DFT results

Calculations on the (010) surface of Hg3S2Se [Cc] (12.7 Å film) with vdW-DF2 yield an IP of 5.47 eV.

With HSE06, we obtain for As2CaCo4 (100) [P42/mnm] (14.4 Å film) (remark: doubtful: the cells may be in different spin or electronic states, so their differences needn't come from the stated change) a largest local magnetic moment (spin contribution) of 2.110 μ_B.

With r²SCAN, we obtain for Au2Nb [P6/mmm] a volume per atom of 17.2 Å³ per atom. In experiments on it, the volume is 16.69 Å³/atom (diffraction).

With r²SCAN, we obtain for Pb substituting for In in InTe [Fm-3m] (1 in 16) a cell parameter a of 6.250 Å, a mean dopant-site bond length (CN = 6) of 3.183 Å and a change in average atomic volume of 1.064 %.

With r²SCAN, we obtain for a thin (010)-oriented layer of Fe2O7PV (about 8 Å thick ({11-20} on the underlying hexagonal axes), with S for the outermost O) a largest local magnetic moment (spin contribution) of 3.661 μ_B.

With r²SCAN, we obtain for AlFeRuTi (110) [F-43m] (6.3 Å film) (remark: doubtful) a γ_surf of 2.30 J m⁻².

With r²SCAN, we obtain for C3N6Sc2 [C2/m] an average bond length from Sc to its 7 closest atoms of 2.293 Å.

Calculations on the (110) surface of InGaAsSb [P2221] (17.3 Å film) with PBEsol+D3(BJ) (remark: doubtful: it includes the strain energy of another functional's geometry) yield a γ_surf of 0.76 J m⁻².

Calculations on MoPt2Si2Ge [Pmc21] with SevenNet-0 (machine-learned potential) yield a formation enthalpy of -0.57 eV per atom.

Calculations on neutral Zn on the Sc site in NiRhScZn [F-43m] (32-atom cell) with r²SCAN yield a D(E) averaged from about 0.4 eV below to about 0.4 eV above EF of 0.378 states/eV per atom.

With PET-MAD-S 1.6 (machine-learned potential), we obtain for Ca3Pd2Sr2 [P-1] a volume per atom of 32.8 Å³ per atom.

With r²SCAN, we obtain for Mg3Pb4S7 [R-3m] a cell parameter a of 3.961 Å and a unit-cell parameter c of 70.08 Å.

With vdW-DF-cx, we obtain for ClFRb (110) [I4/mmm] (8.4 Å film) a γ_surf of 0.27 J m⁻².

Calculations on a neutral P vacancy (site 2 of 2) in InAl5P2As4 [P3m1] (48-atom cell) with PBEsol (remark: doubtful: the moment doesn't fit the electron count, so bands are partly filled on this k-mesh) yield a total spin moment ms of the cell of 0.721 μ_B and a largest local magnetic moment (spin contribution) of 0.039 μ_B.

With HSE06, we obtain for the (11-20) surface of V4ZnGeC2 [P-6m2] (7.3 Å film) (remark: doubtful: it includes the strain energy of another functional's geometry) a γ_surf of 2.62 J m⁻².

With AM05, we obtain for a neutral Ge monovacancy (site 2 of 2) in GeZr2 [P31m] (27-atom cell) a D(E) averaged from about 0.4 eV below to about 0.4 eV above EF of 0.829 states/eV per atom.

Calculations on neutral Cu on the Ti site (next to 8 Ru) in CuRu2Ti3 [P4/mmm] (24-atom cell) with r²SCAN yield an average outward displacement of the defect's nearest neighbors of 0.040 Å and a maximum atomic displacement in the host lattice of 0.115 Å.

With LDA, we obtain for a neutral Hg monovacancy (site 1 of 3) in Hg4Se3Te [Pmn21] (32-atom cell) (remark: doubtful: the moment doesn't fit the electron count, so bands are partly filled on this k-mesh) a calculated energy of the lowest unoccupied state relative to the highest occupied state of 0.000 eV.

With PBEsol, we obtain for Co substituting for Fe (14-fold site) in NbV4Fe5 [P4/mmm] (1 in 20) a substitution energy E_sub of 0.18 eV.

Calculations on Mg6Y2Zr (11-20) [P6/mmm] (8.9 Å film) with PBEsol yield a work function φ of 3.76 eV.

With EV93, we obtain for Cd4SeTe3 [Amm2] a calculated E_gap of 0.98 eV.

With PBEsol, we obtain for HfGe3O8 [P2] a formation enthalpy of -2.19 eV per atom.

With HSE06, we obtain for Ba2O8Sn3 (110) [C2/m] (5.7 Å film) a calculated E_gap of 3.57 eV.

With PET-OMat-S (machine-learned potential), we obtain for a neutral O monovacancy in GeO2 [I-42d] (24-atom cell, Ge-rich) a defect formation enthalpy ΔHf of 0.55 eV.

Calculations on AgInSn3 [C2/m] with PBEsol yield a volume per atom of 25.5 Å³ per atom.

With r²SCAN, we obtain for CaNiRuSi2 (100) [I-4m2] (4.0 Å film) (remark: doubtful) a D(E) averaged from about 0.2 eV below to about 0.2 eV above EF of 0.675 states/eV per atom.

Calculations on AlNbRu2 [Fm-3m] with vdW-DF yield a D(E) averaged from about 0.4 eV below to about 0.4 eV above EF of 0.125 states/eV per atom.

Calculations on a thin (100)-oriented layer of OPdSc3 (about 9 Å thick (on the ordered crystal's own axes), with In for the outermost Sc) with PBEsol yield a D(E) averaged from about 0.2 eV below to about 0.2 eV above EF of 0.750 states/eV per atom.

Calculations on Cd substituting for Al (site 1 of 5) in Ga3Al5N7P [P3m1] (1 in 15) with r²SCAN yield a cell parameter a of 3.220 Å, a unit-cell parameter c of 21.25 Å, a mean dopant-site bond length (CN = 4) of 2.230 Å and a change in average atomic volume of 1.593 %.

With HSE06, we obtain for a neutral Mg-on-Zn antisite in MgLa4Zn [P4/mmm] (24-atom cell, from the pure elements) (remark: doubtful: it includes the strain energy of another functional's geometry) a defect formation enthalpy ΔHf of 0.49 eV.

With r²SCAN, we obtain for the (10-10) surface of MgNi [P63/mmc] (8.6 Å film) a work function φ of 3.91 eV.

With PBEsol, we obtain for a neutral O interstitial in FePt2Ni5 [Cmmm] (32-atom cell, from the pure elements) a defect formation enthalpy ΔHf of -0.18 eV.